Computed values

| formula | symmetry | expt. | theory | result |
|---|---|---|---|---|
| cesium lithium aluminum chloride Cs2LiAlCl6 | Fm-3m | - | HSE06 | calculated energy gap 5.39 eV |
| lithium lanthanum ruthenium oxide LiLa2RuO6 | P21/c | ordered moment 2.2 μB (for Ru, give or take 0.2, by neutron diffraction) | PBE | max. atomic moment 1.45 Bohr magnetons; spontaneous magnetization 0.00 T; magnetic energy difference ΔE = E_other − EFM (lowest-energy other order) -27 meV per magnetic atom |
| vanadium manganese antimonide VMn2Sb3 | P63/mmc | - | r2SCAN | heat of formation -0.23 eV atom⁻¹ |
| magnesium beryllium phosphide MgBe2P2 | P-3m1 | - | diffusion Monte Carlo on cohesion (with LDA's fixed nodes, against r²SCAN) | ΔE_coh (DMC − DFT) -0.25 eV atom⁻¹ |
| CaAl2O(BO3)2 | P-6 | - | HSE06 | calculated minimum direct band gap 6.62 eV |
| calcium lanthanum cobalt oxide CaLaCo2O6 | P21 | - | r2SCAN | heat of formation -2.25 eV atom⁻¹ |
| delta-potassium hexafluoroaluminate | - | - | HSE06 | calculated minimum direct band gap 8.71 eV |
| NaGeTaO5 | C2/c | - | PBE | calculated energy gap 3.37 eV |